Calculated properties

| formula | symmetry | case | experiment | method | remark | result |
|---|---|---|---|---|---|---|
| FeLaNSn | P4/nmm | moments aligned ferromagnetically | - | r2SCAN | - | lattice constant a 3.871 Å; lattice constant c 9.929 Å; density 7.309 g/cm³; mean distance to the nearest neighbour 2.324 Å |
| ordered Al0.5In0.5S | R3m | - | - | PET-OMAD-S (machine-learned potential) | - | elastic constant C44 24.61 GPa; Poisson's ratio (Hill average) 0.275; longitudinal speed of sound in a polycrystal 4.884 km/s; transverse speed of sound in a polycrystal 2.722 km/s; elastic Debye temperature 334.8 K |
| Ga2N5Sc2Y | R3m | - | - | r2SCAN | - | volume 11.3 Å³/atom |
| Sc2PbSb | Cmcm | - | - | HSE06 | - | energy of formation -0.80 eV/atom |
| MgMo5Se8 | F-43m | constrained to the MgCr5Se8 lattice | - | HSE06 | - | calculated smallest direct gap 0.869 eV |
| BaLaPt | P4/nmm | - | - | PET-MAD-S 1.6 (machine-learned potential) | without LO-TO splitting | top optical phonon 126 cm-1 |
| F6TiY | Fm-3m | biaxially strained by +1% in the (110) plane, cell otherwise fixed | - | r2SCAN | doubtful: the run may have ended in a false, metastable or unconverged electronic or spin state | density of states within about 0.2 eV of the Fermi level 0.644 states/eV per atom; spin polarisation near the Fermi level 100 %; energy relative to the unstrained cell -7.695 meV/atom; mean in-plane stress, positive in tension 1.780 GPa |
| Cu2GeTe3 | Imm2 | - | Cu2GeTe3 (phase not stated): formation enthalpy = -0.159 eV/atom (298 K, EMF) | PBEsol | - | energy of formation -0.07 eV/atom |
| FeBr3 | R-3 | - | ordered moment = 4.9 μB (single crystal, for Fe, 4.8 K, single-crystal neutron diffraction) | HISS | - | calculated smallest direct gap 3.225 eV; largest spin moment on one atom 4.149 μB |
| ordered Mg0.5Zn0.25Hg0.25Se | Cm | uniaxially strained by +2% along [100] | - | r2SCAN | - | volume 26.3 Å³/atom |
| BaAl2Fe2O7 | P63/m | at 4.5 GPa | - | PBEsol | - | elastic constant C44 65.46 GPa; largest spin moment on one atom 3.909 μB; Poisson's ratio (Hill average) 0.321; longitudinal speed of sound in a polycrystal 7.282 km/s; transverse speed of sound in a polycrystal 3.737 km/s; elastic Debye temperature 541.8 K |
| Au3La4Pb | Pmm2 | constrained to the La4Au3Ge lattice | - | r2SCAN | - | elastic Debye temperature 138.3 K |
| Al2Hf2O7 | C2/m | - | - | G0W0+BSE | - | binding energy of the lowest direct exciton 0.764 eV; refractive index at 589 nm with excitons 1.886 |
| AsF6LiRb2 | Fm-3m | - | - | AM05 | doubtful | hole mass (harmonic mean over directions) 2.693 m_e |
| C7H5ClO2 | P21 | - | - | MS-PBEl | - | mean electron mass 4.12 m_e |
| ordered Cd2Mg0.5Hg0.5BeTe4 | Imm2 | - | - | HSE06 | - | lattice constant a 8.875 Å; lattice constant b 8.942 Å; lattice constant c 12.72 Å; density 5.638 g/cm³; mean distance to the nearest neighbour 2.637 Å; shortest distance from Te to its first shell of neighbours 2.487 Å |
| Mo2Au | I4/mmm | at 10 GPa | - | PET-OMAD-S (machine-learned potential) | - | volume 15.2 Å³/atom |
| Co3Ge2 | R-3m | - | - | MACE-MPA-0 (machine-learned potential) | - | volume 13.0 Å³/atom |
| LuS4Ta | P2/c | - | - | HSE06 | - | calculated band gap 1.75 eV |
| NpAl3 | Pm-3m | +1.5% uniaxial strain along [110] | NpAl3 (Pm-3m): ordered moment = 1.3 μB (for Np, roughly, at a low temperature, by neutron diffraction and Mössbauer spectroscopy, on a polycrystal) | r2SCAN | not the ground state | density of states within about 0.2 eV of the Fermi level 1.026 states/eV per atom; mean Fermi velocity 2.505 10⁵ m/s; spin polarisation near the Fermi level 60.08 %; largest spin moment on one atom 3.431 μB; energy relative to the unstrained cell 2.194 meV/atom; uniaxial stress, positive in tension 2.444 GPa |
| AsS2 | C2/m | uniaxially strained by +2% along [010] | - | evGW0@PBEsol | - | calculated band gap 1.40 eV |
| AsRuSe | P2_1 | - | - | GLLB-SC | - | hole mass (harmonic mean over directions) 0.819 m_e |
| MgS2V | C2/m | - | - | PBEsol | - | elastic Debye temperature 507.5 K |
| Nb2SnTe6 | C2/m | - | - | TM | doubtful | density of states within about 0.2 eV of the Fermi level 0.535 states/eV per atom |
| GeSi5 | P-3m1 | uniaxial ε_[0001] = +2%, ε⊥ = 0 | - | GLLB-SC | - | hole mass (harmonic mean over directions) 0.203 m_e |
| yttrium orthotantalate (YTaO4) | P-4m2 | external pressure of 7.5 GPa | - | r2SCAN | - | hole mass (harmonic mean over directions) 1.369 m_e |
| TiIr | P4/mmm | -1.6% uniaxial strain along [001] | unstrained TiIr (P4/mmm): volume = 15.21 Å³/atom (diffraction) | TPSS | - | volume 14.8 Å³/atom |
| Cu2WS5 | C2/m | - | - | PBEsol+DMFT | - | largest lasting moment of a d shell in the paramagnet 0.018 μB; largest instantaneous moment of a d shell 0.359 μB; mass enhancement of the quasiparticles 1.002 |
| Al5NbRh | P4/mmm | - | - | PBEsol | - | density of states within about 0.2 eV of the Fermi level 0.482 states/eV per atom; shear modulus (Hill average) 70.61 GPa; Young's modulus (Hill average) 180.2 GPa; elastic constant C11 223.7 GPa; elastic constant C12 76.72 GPa; elastic constant C13 89.64 GPa |
| C18H12P4 | P-1 | - | - | rVV10 | - | energy of formation 0.12 eV/atom |
| AlHf2N6Nb3 | Amm2 | - | - | r2SCAN | - | energy of formation -1.32 eV/atom |
| La2Cu2O5 | Pbam | -2.4% biaxial strain in the (001) plane | - | MACE-MPA-0 (machine-learned potential) | - | energy relative to the unstrained cell 9.799 meV/atom; mean in-plane stress, positive in tension -5.403 GPa |